With HSE06, we obtain for Ni5Pd (P4/mmm) a volume of 11.9 Å³ per atom.
Calculations on monoclinic BaSrLaTaO$_{6}$ (Cm) with vdW-DF-C09 (remark: doubtful) yield a directionally averaged hole effective mass (harmonic mean) of 3.247 m₀.
With r2SCAN, we obtain for cubic Mn$_{2}$OsSi (F$\bar{4}$3m) (at the lattice parameters of Mn$_{2}$FeSi) (remark: doubtful) a net magnetization of 0.50 Bohr magnetons per atom.
Calculations on monoclinic C12H8AuN5O3 (C2) with r²SCAN+D3(BJ) yield a formation energy from the elements of 0.01 eV/atom.
With PBEsol+DMFT, we obtain for tetragonal MnFe$_{2}$Si (P4$_{2}$/mmc) a maximum long-time d-shell magnetic moment in the paramagnetic phase of 2.769 μB and a largest instantaneous d-electron local moment of 3.120 μB.
Calculations on triclinic C$_{4}$H$_{10}$O (P1) with vdW-DF3-opt1 yield a volume of 7.1 Å³ per atom. As measured, C4H10O (P1) has a volume of 7.99 Å³/atom (110 K, diffraction).
With r2SCAN, we obtain for tetragonal MgZnO$_{2}$ (I4$_{1}$/amd) a volume of 9.5 Å³ per atom.
With SevenNet-0 (machine-learned potential), we obtain for monoclinic Pb$_{2}$GeO$_{4}$ (P2$_{1}$/c) a formation energy from the elements of -1.42 eV/atom.